We ran RS-DDH on Rb2LiIrI6 (P-3m1) (at 2 GPa) and found that its calculated minimum direct band gap is 3.115 eV.
When Ca2Pd3Ge (R-3m) is calculated with r2SCAN, the phonon contribution to the basal-plane electrical resistivity at room temperature is 17.53 μΩ-cm, the phonon contribution to the c-axis resistivity at room temperature is 8.694 μΩ-cm, the electron-phonon coupling constant λ is 0.192 and the average distance an electron travels between collisions at room temperature is 16.81 nm.
When ZrVAg (P4/nmm) is calculated with r2SCAN, the resistivity ρ at 300 K is 47.3 μΩ-cm.
We ran r2SCAN on ZnNbTi (Imm2) and found that its near-Fermi-level density of states (DOS, window half-width ≈ 0.2 eV) is 0.609 states/eV per atom, its mean magnitude of the group velocity on the Fermi surface is 3.678 10⁵ m/s, its isotropically averaged Drude plasma energy is 3.890 eV and its directionally averaged resistivity–mean free path product is 13.59 10⁻¹⁶ Ω m².
When TaS2IBr (P-1) is calculated with HSE06+D3, the volume is 27.0 A^3/atom.
We ran PBEsol+SOC on SbRh3 (Pm-3m) (-2.4% biaxial strain in the (001) plane) and found that its volume is 14.6 A^3/atom.
We ran r2SCAN on AuCsSe3 (C2/c) and found that its formation energy is -0.58 eV/atom.
When TaTiSi4 (F222) is calculated with SCAN+rVV10, the near-Fermi-level density of states (DOS, window half-width ≈ 0.4 eV) is 0.265 states/eV per atom and the alloy formation enthalpy from the Fddd parent compounds TiSi2 and TaSi2 is -21.07 meV/atom.
When Cu3AlS4 (I-42m) is calculated with r2SCAN, the minimum optical phonon frequency ω_min at the Γ point (imaginary modes negative) is 96.28 cm⁻¹.
When L10 MnPd (P4/mmm) (-0.75% uniaxial strain along [110]) is calculated with r2SCAN, the near-Fermi-level density of states (DOS, window half-width ≈ 0.4 eV) is 0.418 states/eV per atom, the highest Γ-point phonon frequency of the simulation cell is 208.6 cm⁻¹, the maximum site-projected spin moment is 4.273 Bohr magnetons, the energy relative to the unstrained structure is 0.439 meV/atom and the σ_uniaxial (tensile > 0) is -1.262 GPa. Experiment gives unstrained MnPd (CuAuI type, P4/mmm) an ordered moment of 4.4 μB (for Mn, 298 K, neutron diffraction).
We ran rev-vdW-DF2 on Al3La (Pmmn) (remark: doubtful: it includes the strain energy of another functional's geometry) and found that its formation energy is -0.42 eV/atom. In experiments on Al3La (P63/mmc), the formation enthalpy is -176 kJ/mol (powder, direct calorimetry).
We ran r2SCAN on Al3PtNb2 (P3m1) and found that its near-Fermi-level density of states (DOS, window half-width ≈ 0.2 eV) is 0.683 states/eV per atom.